Computed values

Crystal; Space group; Case; expt.; Functional; Remark; Highest zone-center phonon frequency [cm⁻¹]
GaAlSb2; R3m; -; -; r²SCAN; without LO-TO splitting; 320
rhombohedral graphite (C); -; -1% isotropic strain within the (0001) plane; unstrained C (diamond, Fd-3m): highest zone-centre phonon = 1332 cm⁻¹ (single crystal, Raman); DFT-LDA; without LO-TO splitting; 1661
ScInN₂; P4/mmm; -; -; MS2; without LO-TO splitting; 525
romarchite (SnO); -; -0.75% isotropic strain within the (001) plane; -; PBE+D3(BJ); without LO-TO splitting; 463
2H-WSe₂; P6₃/mmc; -2.25% isotropic strain within the (0001) plane; unstrained WSe2 (P63/mmc): highest zone-centre phonon = 310 cm⁻¹ (resonant Raman scattering); PET-MAD-S 1.6+D3(BJ) (machine-learned potential); without LO-TO splitting; 319
SrPbHfTiO₆; Pmmm; -; -; GGA-PBE; without LO-TO splitting; 784
Fe3CoPdAu; Amm2; -; -; PET-OMat-S (machine-learned potential); without LO-TO splitting; 244
Ge; Ia-3; under an applied pressure of 1 GPa; Ge (diamond cubic, Fd-3m) at ambient pressure: highest zone-centre phonon = 300.5 cm⁻¹ (300 K, micro-Raman spectroscopy); GFN1-xTB (tight binding); without LO-TO splitting; 229
BaCaTi₂O₆; Amm2; +2% isotropic strain within the (001) plane; -; GGA-PBE; without LO-TO splitting; 673
Ag₄NBr; P-43m; -; -; PET-OMat-S (machine-learned potential); without LO-TO splitting; 537
full-Heusler VFe₂Al; -; -1% isotropic strain within the (110) plane; -; SevenNet-l3i5 (machine-learned potential); without LO-TO splitting; 373
TiAl₂; Cmmm; +2.4% [100] uniaxial strain; -; GGA-PBE; without LO-TO splitting; 346